DFT results

BiAg$_{2}$SbF$_{8}$ in #139 by PBEsol+D3(BJ) => heat of formation -1.8 eV per atom
PtSi in I4/mcm by MS-PBEl (remark: doubtful: it includes the strain energy of another functional's geometry) => heat of formation -0.6 eV per atom; vs lab value: PtSi (Pnma): formation enthalpy -120 kJ/mol (298.15 K)
ordered Ba$_{0.5}$Sr$_{1.5}$RhH$_{5}$ in #25 by PBEsol => heat of formation -0.6 eV per atom
Zn$_{6}$IrCaBa in #156 by PET-OMat-S (machine-learned potential) => heat of formation -0.2 eV per atom
ordered Hf$_{0.25}$Zr$_{0.75}$S$_{1.5}$Se$_{0.5}$ in #8 by r²SCAN+rVV10 => heat of formation -1.8 eV per atom
Al$_{2}$Ag$_{2}$Sr in #139 by r²SCAN+SOC (remark: doubtful: it includes the strain energy of another functional's geometry) => heat of formation -0.3 eV per atom
In$_{2}$Ag$_{2}$GeO$_{6}$ in #12 by revTPSS (remark: doubtful: it includes the strain energy of another functional's geometry) => heat of formation -1.1 eV per atom
CuGeNO in Pmc21 by SOGGA (remark: doubtful: it includes the strain energy of another functional's geometry) => heat of formation -0.6 eV per atom
InGaPAs in Pmm2 by r²SCAN => heat of formation -0.4 eV per atom
In$_{2}$ZnAg$_{2}$S$_{5}$ in #8 by PBEsol => heat of formation -0.5 eV per atom
BiSnCuCo in #156 by HSE06 (remark: doubtful: it includes the strain energy of another functional's geometry) => heat of formation 0.2 eV per atom
SnInTi$_{4}$C$_{2}$ in #187 by r²SCAN+SOC (remark: doubtful: it includes the strain energy of another functional's geometry) => heat of formation -0.8 eV per atom
Ru$_{5}$NbSi$_{4}$ in #123 by optB88-vdW (remark: doubtful: it includes the strain energy of another functional's geometry) => heat of formation -0.4 eV per atom
Zr4Ni3PdBi4 in Fmm2 by SevenNet-0 (machine-learned potential) (remark: doubtful: it includes the strain energy of another functional's geometry) => heat of formation -0.3 eV per atom
lithium metaplumbate in #15 by PBEsol => heat of formation -1.5 eV per atom
Ta5Pt in Cmmm by BEEF-vdW (remark: doubtful: it includes the strain energy of another functional's geometry) => heat of formation -0.2 eV per atom
ordered MgAs$_{0.5}$P$_{3.5}$ in #1 by PBEsol => heat of formation -0.3 eV per atom
Rh$_{5}$Mg$_{2}$B$_{4}$ in #69 by PBEsol => heat of formation -0.4 eV per atom
ordered Ba$_{0.8}$Sr$_{0.2}$Au in #123 by r²SCAN+rVV10 (remark: doubtful: it includes the strain energy of another functional's geometry) => heat of formation -0.7 eV per atom
Sr2Pd3CuZn4 in P-4m2 by r²SCAN+D3(BJ)-ATM => heat of formation -0.5 eV per atom
ordered Ba$_{0.5}$Ca$_{0.5}$ in #129 by WC (remark: doubtful: it includes the strain energy of another functional's geometry) => heat of formation 0.0 eV per atom
FeNi$_{3}$ in #129 by HSE06 (remark: doubtful: it includes the strain energy of another functional's geometry) => heat of formation 0.0 eV per atom
ordered TaVSi$_{2}$As$_{0.5}$P$_{1.5}$ in #107 by GAM => heat of formation -0.5 eV per atom
Mn4NiAuN2 in P-6m2 by r²SCAN (remark: doubtful) => heat of formation -0.3 eV per atom
Sn$_{2}$La$_{5}$Ge in #55 by HSE06 (remark: doubtful: it includes the strain energy of another functional's geometry) => heat of formation -0.8 eV per atom
Cu$_{3}$Ni$_{2}$RhCo in #11 by PET-OMat-S (machine-learned potential) => heat of formation 0.0 eV per atom
Cs2Tl3I4Br in C2/m by optB88-vdW (remark: doubtful: it includes the strain energy of another functional's geometry) => heat of formation -1.4 eV per atom
ZnAg$_{2}$La in #166 by HSE06 (remark: doubtful: it includes the strain energy of another functional's geometry) => heat of formation -0.2 eV per atom
In$_{4}$Ni$_{2}$Mg in #166 by MACE-MPA-0 (machine-learned potential) => heat of formation -0.1 eV per atom
Ru$_{2}$ZrSiGe in #107 by HSE06 => heat of formation -0.8 eV per atom
Pd$_{2}$RuO$_{6}$ in #162 by rVV10 => heat of formation -0.6 eV per atom
ordered NbMnNiAl$_{0.75}$Ga$_{0.25}$ in #215 by PBEsol => heat of formation -0.3 eV per atom